DFT results

Q: What does r2SCAN meta-GGA give for cubic ordered V3Sn0.5Ge0.5 [#200]?
A: The DOS within ~0.4 eV of EF is 1.250 states/eV per atom.

Task: estimate the DFT (PBEsol) result for a neutral Ir antisite on the W site (site 2 of 2) in orthorhombic WIrRh2 intermetallic [#38] (32-site supercell).
Answer: DOS within ~0.4 eV of EF 0.808 states/eV per atom

Task: estimate the r2SCAN meta-GGA result for a neutral Ti antisite on the Mo site in trigonal TiMoAlN (titanium molybdenum aluminum nitride) [#164] (32-site supercell).
Answer: DOS within ~0.4 eV of EF 0.513 states/eV per atom

Q: What does optB86b-vdW give for the neutral Al vacancy in rhombohedral Hf2RhAl3 intermetallic [#166] (24-site supercell)?
A: The DOS within ~0.4 eV of EF is 0.803 states/eV per atom.

Task: estimate the OFR2 result for monoclinic Sn2Sb3O10 [#12] (remark: doubtful: the average over energy may be far from the value at the Fermi level itself, and can even change the other way).
Answer: DOS within ~0.4 eV of EF 0.192 states/eV per atom

Task: estimate the r2SCAN meta-GGA result for a Ge-on-Si substitution (site 1 of 2) in trigonal NbTi2Si2C5 [#156] (1 in every 8 substituted).
Answer: DOS within ~0.4 eV of EF 0.306 states/eV per atom

Q: What does HSE06 hybrid DFT give for a neutral Ta antisite on the Ti site (site 4 of 4) in monoclinic Ti4TaRu3Cu2 intermetallic [#8] (30-site supercell)?
A: The DOS within ~0.4 eV of EF is 0.378 states/eV per atom.

Q: What does DFT (PBEsol) give for P substituting for As in Pa3As4 [I-43d] (1 in 16)?
A: The DOS within ~0.4 eV of EF is 1.584 states/eV per atom.

Task: estimate the optB86b-vdW result for a neutral interstitial Li atom in trigonal Ta2Pt2Se5Te3 [#156] (36-site supercell).
Answer: DOS within ~0.4 eV of EF 0.410 states/eV per atom

Q: What does HSE06 hybrid DFT give for Sn substituting for In (site 2 of 2) in La9In3O2 [P-3m1] (1 in 6)?
A: The DOS within ~0.4 eV of EF is 0.690 states/eV per atom.

Q: What does HSE06 hybrid DFT give for the neutral W vacancy in rhombohedral Ta5W2 intermetallic [#166] (28-site supercell)?
A: The DOS within ~0.4 eV of EF is 0.765 states/eV per atom.

Task: estimate the AM05 result for a Cd-on-Cu substitution (next to 8 Al and 3 Ni) in trigonal Ni2Cu4Al9 intermetallic [#164] (1 in every 12 substituted).
Answer: DOS within ~0.4 eV of EF 0.238 states/eV per atom

Task: estimate the DFT (PBEsol) result for a Zr-on-Ta substitution (next to 4 Mo and 10 Ta) in rhombohedral Ta5Mo2 intermetallic [#166] (20% Zr doping).
Answer: DOS within ~0.4 eV of EF 1.026 states/eV per atom

Task: estimate the HSE03 result for Ca3Cu4 [R-3].
Answer: DOS within ~0.4 eV of EF 0.404 states/eV per atom

Task: estimate the rev-vdW-DF2 result for a Br-on-Se substitution (site 1 of 3) in trigonal TaSn2S3Se3 [#156] (8.33% Br doping).
Answer: DOS within ~0.4 eV of EF 0.342 states/eV per atom

Q: What does r2SCAN meta-GGA give for the neutral La vacancy (next to 3 As, 1 Se and 2 Te) in triclinic La6As3TeSe2 [#2] (36-site supercell)?
A: The DOS within ~0.4 eV of EF is 0.352 states/eV per atom.

Q: What does optB86b-vdW give for cubic K2LaRuO6 (potassium lanthanum ruthenium oxide) [#225]?
A: The DOS within ~0.4 eV of EF is 0.492 states/eV per atom.

Q: What does r2SCAN meta-GGA give for a Ti-on-Hf substitution in tetragonal Hf2ZrNi intermetallic [#123] (1 in every 16 substituted)?
A: The DOS within ~0.4 eV of EF is 0.937 states/eV per atom.

Q: What does vdW-DF give for neutral interstitial Sn in rhombohedral NbSn2S6 (niobium tin sulfide) [#148] (36-site supercell)?
A: The DOS within ~0.4 eV of EF is 0.281 states/eV per atom.

Task: estimate the r2SCAN+rVV10 result for a Ni-on-Pt substitution in cubic Ti3Pt intermetallic [#223] (1 in every 8 substituted).
Answer: DOS within ~0.4 eV of EF 1.158 states/eV per atom

Task: estimate the OFR2 result for cubic Rh7Al intermetallic [#225].
Answer: DOS within ~0.4 eV of EF 1.001 states/eV per atom

Task: estimate the HSE06 hybrid DFT result for a P-on-Te substitution in tetragonal PbTe2 (lead telluride) [#140] (1 in every 16 substituted).
Answer: DOS within ~0.4 eV of EF 0.185 states/eV per atom

Q: What does r2SCAN+rVV10 give for a Fe-on-W substitution in hexagonal tungsten carbide [#187] (1 in every 18 substituted) (remark: doubtful: the average over energy may be far from the value at the Fermi level itself, and can even change the other way)?
A: The DOS within ~0.4 eV of EF is 0.151 states/eV per atom.

Task: estimate the MS-PBEl result for trigonal Y3PtAuAgIn3 [#143].
Answer: DOS within ~0.4 eV of EF 0.416 states/eV per atom

Q: What does DFT (PBEsol) give for a neutral Ge antisite on the Co site in cubic TiRuCoGe (titanium ruthenium cobalt germanide) [#216] (32-site supercell)?
A: The DOS within ~0.4 eV of EF is 0.586 states/eV per atom and the largest atomic spin magnetic moment is 0.947 μ_B.

Task: estimate the DFT (PBEsol) result for a sheet of FeNb2S6.
Answer: DOS within ~0.4 eV of EF 0.413 states/eV per atom, spin polarisation of the electronic states near the Fermi level -55.10 % and largest atomic spin magnetic moment 2.118 μ_B

Q: What does WC give for In substituting for Zn in La5Zn2Sn [I4/mcm] (1 in 8)?
A: The DOS within ~0.4 eV of EF is 1.275 states/eV per atom.

Task: estimate the DFT (PBEsol) result for tetragonal SrVO2H [#123].
Answer: DOS within ~0.4 eV of EF 0.474 states/eV per atom, spin polarisation of the electronic states near the Fermi level 24.87 % and largest atomic spin magnetic moment 0.936 μ_B
Measurements on it find an ordered moment of 1.56 μB (for V).

Task: estimate the mBEEF result for an Y-on-Ba substitution in tetragonal Ba2SrInO (barium strontium indium oxide) [#123] (1 in every 12 substituted).
Answer: DOS within ~0.4 eV of EF 0.592 states/eV per atom

Task: estimate the AM05 result for monoclinic Zr4Ta2Si4C [#12].
Answer: DOS within ~0.4 eV of EF 0.467 states/eV per atom

Q: What does HSE12s give for a W-on-Sc substitution in NiAs-type scandium monotelluride (12.5% W doping)?
A: The DOS within ~0.4 eV of EF is 0.524 states/eV per atom.

Task: estimate the HSE06 hybrid DFT result for Ta2NbV3N6 [P-6].
Answer: DOS within ~0.4 eV of EF 0.153 states/eV per atom